DFT results

Ba2CaTi3F18 (space group Immm) by GGA-PBEsol => volume 20.2 Å³ per atom
CoNi4 (space group I4/m) by EAM (force field) => volume 10.9 Å³ per atom
InGeO3 (space group P-31m) by GGA-PBEsol => volume 14.6 Å³ per atom
Al6IrSi2 (space group P-62m) by GGA-PBEsol => volume 15.9 Å³ per atom
NiCuIr2Ti12 (space group Fm-3) by GGA-PBEsol => volume 15.0 Å³ per atom
BiSO (space group I4/mmm) by r2SCAN+D3(BJ)-ATM => volume 18.7 Å³ per atom
HfLi2K2Se4 (space group C2/m) by GGA-PBEsol => volume 23.5 Å³ per atom
TaSc4P5 (space group Immm) by MACE-MPA-0 (machine-learned potential) => volume 17.8 Å³ per atom
TcCs2Br6 (space group Fm-3m) by GGA-PBEsol => volume 32.0 Å³ per atom
AgSi2Bi3 (space group Cc) by GGA-PBEsol => volume 31.2 Å³ per atom
CdK2GeSeS3 (space group Cm) by PET-OMat-S (machine-learned potential) => volume 26.7 Å³ per atom
corundum-type titanium(III) oxide by GGA-PBEsol => volume 10.2 Å³ per atom; vs observed: volume = 10.53 Å³/atom (diffraction)
MnCu2Al Heusler alloy (space group Fm-3m) by r²SCAN => volume 12.9 Å³ per atom; vs observed: volume = 13.17 Å³/atom (diffraction)
PdSrSi3 (space group Fmm2) by r²SCAN => volume 18.6 Å³ per atom
Pb5Sn7Au2Ni6 (space group Pm) by r²SCAN => volume 21.0 Å³ per atom
NiCaSrSi3 (space group P-62m) by GGA-PBEsol => volume 20.0 Å³ per atom
Co8Al (space group I4/mmm) by GGA-PBEsol => volume 10.6 Å³ per atom
Ga13C2 (space group R-3m) by PET-OMat-S (machine-learned potential) => volume 20.5 Å³ per atom
Cu2SiSe3 (space group Cc) by PET-OMat-S (machine-learned potential) => volume 21.3 Å³ per atom
CdAg2SiS4 (space group I-42m) by r²SCAN => volume 22.3 Å³ per atom
Mg3Se2S (space group Cm) by r²SCAN => volume 24.9 Å³ per atom
Zr3Hf2InN4 (space group C2/m) by GGA-PBEsol => volume 14.3 Å³ per atom
InZnAuBa (space group R3m) by PET-MAD-S 1.6 (machine-learned potential) => volume 27.7 Å³ per atom
Na2O (space group P42/mnm) by optB88-vdW => volume 16.9 Å³ per atom; vs observed: Na2O (Fm-3m): volume = 14.25 Å³/atom (diffraction)